First-principles data

InGaPAs (010) surface (space group Pm, #6), 6.1 Å film by DFT (PBE) -> VBM depth below vacuum 5.12 eV
rutile MgF2 (100) surface (space group P42/mnm, #136), 6.9 Å film by DFT (PBEsol) -> VBM depth below vacuum 9.48 eV
wurtzite MgTe (10-10) surface (space group P63mc, #186), 7.9 Å film by LAK -> VBM depth below vacuum 6.13 eV
BaAgAs (space group P63/mmc), (11-20) surface, 11.4 Å film by DFT (PBEsol) -> VBM depth below vacuum 3.55 eV
Ge2BiSbTe5 (010) surface (space group Cm, #8), 6.1 Å film by DFT (PBE) -> VBM depth below vacuum 4.47 eV
ordered Mg0.5Zn0.5O (010) surface (space group C2/m, #12), 7.6 Å film by HSE06@PBE -> VBM depth below vacuum 6.23 eV
HfSSe (space group P21/m, #11), two-dimensional crystal, 2 layers by PBE+D3(BJ) -> VBM depth below vacuum 5.75 eV
Al5PAs4 (space group R3m), (11-20) surface, 8.0 Å film by PBE+D3 -> VBM depth below vacuum 5.33 eV
In6PN5 (space group P31m), (10-10) surface, 16.4 Å film by DFT-LDA -> VBM depth below vacuum 5.35 eV
zinc-blende GaP (space group F-43m), (110) surface, 7.8 Å film by HSE06@PBE -> VBM depth below vacuum 5.82 eV; vs experiment: ionisation energy 6.01 eV ((110) face)
monoclinic AlNbO4 (001) surface, 12.4 Å film by DFT (PBE) -> VBM depth below vacuum 6.83 eV
ordered In0.75Al0.25As (010) surface (space group Cm, #8), 10.5 Å film by revTPSS -> VBM depth below vacuum 5.01 eV
GeSiN2O (space group Cc), (010) surface, 5.6 Å film by DFT-LDA -> VBM depth below vacuum 6.46 eV
HSnPO3 (space group Cc, #9), two-dimensional crystal, 1 layer by DFT-LDA -> VBM depth below vacuum 6.18 eV
ordered TaAs0.5P0.5, thin (11-20)-oriented layer, about 10 Å thick, with Bi for the outermost As by vdW-DF-cx -> VBM depth below vacuum 4.13 eV
SnGeO4 (space group P21/c), (001) surface, 7.7 Å film by DFT (PBE) -> VBM depth below vacuum 7.21 eV
TiRuTe (110) surface (space group F-43m, #216), 10.7 Å film by DFT (PBEsol) -> VBM depth below vacuum 4.10 eV
Ge3N4, thin (0001)-oriented layer, about 8 Å thick, with Sb for the outermost N by DFT (PBEsol) -> VBM depth below vacuum 5.17 eV
Ga3P2Sb (space group P3m1), (11-20) surface, 7.9 Å film by hybrid DFT (HSE06) -> VBM depth below vacuum 5.33 eV
CuGaSTe (11-20) surface (space group R3m, #160), 6.0 Å film by AM05 -> VBM depth below vacuum 4.80 eV
CdHg4S5 (space group Imm2), (100) surface, 4.2 Å film by hybrid DFT (HSE06) -> VBM depth below vacuum 6.18 eV
ordered Ga0.8Al0.2As (010) surface (space group Cm, #8), 8.0 Å film by HSE06@PBE -> VBM depth below vacuum 5.43 eV
Li4NH (001) surface (space group I41/a, #88), 9.8 Å film by DFT (r2SCAN) -> VBM depth below vacuum 2.43 eV
In4NAs3 (11-20) surface (space group R3m, #160), 8.1 Å film by DFT (r2SCAN) -> VBM depth below vacuum 5.26 eV
PtS2 (space group P-3m1), sheet, 4 layers by DFT (PBEsol) -> VBM depth below vacuum 5.39 eV
zinc blende AlP (110) surface, 15.5 Å film by DFT (PBE) -> VBM depth below vacuum 5.75 eV
rock salt BaTe (110) surface, 4.9 Å film by DFT (PBEsol) -> VBM depth below vacuum 4.44 eV; vs experiment: BaTe (cubic, Fm-3m): ionisation energy 4.8 eV (298 K, photoelectric threshold)
InAlSb2 (space group R3m), (11-20) surface, 6.7 Å film by DFT-LDA -> VBM depth below vacuum 4.97 eV
ordered MoS1.5Se0.5 (space group Pm, #6), two-dimensional crystal, 1 layer by rVV10 (remark: doubtful) -> VBM depth below vacuum 6.12 eV
GaPO4 (100) surface (space group I-4, #82), 9.9 Å film by PW91 -> VBM depth below vacuum 8.56 eV
HgZnSeTe (space group P3m1), (11-20) surface, 8.6 Å film by PBE+D3 -> VBM depth below vacuum 5.45 eV
ordered GaTe0.5Se0.5 (space group R3m, #160), two-dimensional crystal, 3 layers by DFT-LDA (remark: doubtful) -> VBM depth below vacuum 5.35 eV